- C2PtRb2 in P-3m1, trigonal: DFT-PBE average volume per atom 27.1 Å^3/atom [experiment: volume = 26.08 Å³/atom (diffraction)]
- hexagonal magnesium diboride, -0.8% uniaxial strain along [0001]: DFT-PBEsol average volume per atom 9.4 Å^3/atom [experiment: unstrained MgB2 (P6/mmm): volume = 9.68 Å³/atom (diffraction)]
- anti-CdI2-type dititanium monoxide in P-3m1, trigonal: DFT-r2SCAN average volume per atom 12.1 Å^3/atom
- body-centered cubic elemental barium: DFT (LDA) average volume per atom 49.7 Å^3/atom [experiment: volume = 62.50 Å³/atom (5 K, diffraction)]
- rocksalt tantalum(IV) carbide in Fm-3m, cubic, at 8 GPa: revTPSS average volume per atom 10.8 Å^3/atom [experiment: TaC (Fm-3m) at ambient pressure: volume = 11.04 Å³/atom (diffraction)]
- gallium monoarsenide, -4.5% biaxial strain in the (001) plane: DFT-PBEsol average volume per atom 21.5 Å^3/atom [experiment: unstrained GaAs (F-43m): volume = 22.59 Å³/atom (diffraction)]
- aluminium, -1% biaxial strain in the (110) plane: RPBE (remark: doubtful: the k-mesh, or the interpolation on it, may be too coarse) average volume per atom 16.5 Å^3/atom [experiment: unstrained Al (Fm-3m): volume = 16.41 Å³/atom (diffraction)]
- body-centered cubic metallic lithium: DFT (LDA) average volume per atom 19.2 Å^3/atom [experiment: volume = 21.61 Å³/atom (293 K, diffraction)]
- HgZnSe2 in R3m: DFT (LDA) average volume per atom 25.1 Å^3/atom
- zinc-blende CdTe in F-43m, +0.8% uniaxial strain along [110]: DFT-PBEsol average volume per atom 34.3 Å^3/atom [experiment: unstrained CdTe (F-43m): volume = 34.01 Å³/atom (diffraction)]
- rocksalt rubidium hydride: rSCAN average volume per atom 26.7 Å^3/atom [experiment: volume = 27.50 Å³/atom (diffraction)]
- GaGeHSr in P3m1, trigonal, +0.5% biaxial strain in the (0001) plane: DFT-PBEsol average volume per atom 18.7 Å^3/atom
- C2TaTi in P4/mmm, tetragonal: MACE-MPA-0 (machine-learned potential) average volume per atom 10.7 Å^3/atom
- AlBTi2 in P63/mmc, hexagonal: DFT-PBEsol average volume per atom 14.7 Å^3/atom
- rubidium silver bismuth chloride in Fm-3m, cubic: DFT-r2SCAN average volume per atom 30.9 Å^3/atom
- A15 GaNb3 in Pm-3n, cubic: DFT-r2SCAN average volume per atom 17.2 Å^3/atom [experiment: volume = 17.21 Å³/atom (diffraction)]
- MoCoNiCu in I-4m2: DFT-PBEsol average volume per atom 11.6 Å^3/atom
- cubic FeSbV: DFT-r2SCAN average volume per atom 15.9 Å^3/atom
- B2 TiRu in Pm-3m: PBEsol+SOC average volume per atom 14.2 Å^3/atom [experiment: volume = 14.47 Å³/atom (diffraction)]
- ordered Mg0.5Cd0.5Se in P-4m2, tetragonal: DFT (LDA) average volume per atom 26.3 Å^3/atom
- L10 PtZn: DFT (LDA) average volume per atom 13.5 Å^3/atom [experiment: volume = 14.40 Å³/atom (diffraction)]
- cubic trilithium bismuthide: SevenNet-0 (machine-learned potential) average volume per atom 18.8 Å^3/atom
- hcp rhenium in P63/mmc, hexagonal, at 2 GPa: DFT-PBEsol average volume per atom 14.5 Å^3/atom [experiment: Re (P63/mmc) at ambient pressure: volume = 14.71 Å³/atom (diffraction)]
- zinc monoselenide: PET-OMat-S+D3(BJ) (machine-learned potential) average volume per atom 22.7 Å^3/atom [experiment: volume = 22.76 Å³/atom (diffraction)]
- CaF2-type Ga2Pt: DFT-PBEsol average volume per atom 17.3 Å^3/atom [experiment: volume = 17.21 Å³/atom (diffraction)]
- Mg2Si in Fm-3m, +1.5% uniaxial strain along [001]: PET-OMat-S (machine-learned potential) average volume per atom 21.7 Å^3/atom [experiment: unstrained Mg2Si (Fm-3m): volume = 21.22 Å³/atom (diffraction)]
- delafossite CuGaO2 in R-3m, at 10 GPa: DFT (LDA) average volume per atom 10.3 Å^3/atom [experiment: CuGaO2 (R-3m) at ambient pressure: volume = 11.32 Å³/atom (diffraction)]
- wurtzite ZnS in P63mc, +3% biaxial strain in the (0001) plane: PET-OMat-S+D3(BJ) (machine-learned potential) average volume per atom 20.3 Å^3/atom [experiment: unstrained ZnS (P63mc): volume = 19.81 Å³/atom (diffraction)]
- Ag2Na in Fd-3m, cubic, +0.5% biaxial strain in the (001) plane: DFT-PBE average volume per atom 21.9 Å^3/atom [experiment: unstrained Ag2Na (Fd-3m): volume = 20.72 Å³/atom (diffraction)]
- α-tungsten monocarbide: DFT-r2SCAN average volume per atom 10.4 Å^3/atom [experiment: volume = 10.32 Å³/atom (diffraction)]
- zincblende beryllium monosulfide: PET-MAD-S 1.6 (machine-learned potential) average volume per atom 14.4 Å^3/atom
- BaHgO2 in R-3m, rhombohedral, -1% biaxial strain in the (0001) plane: DFT-PBEsol average volume per atom 23.1 Å^3/atom [experiment: unstrained BaHgO2 (P6322): volume = 20.59 Å³/atom (diffraction)]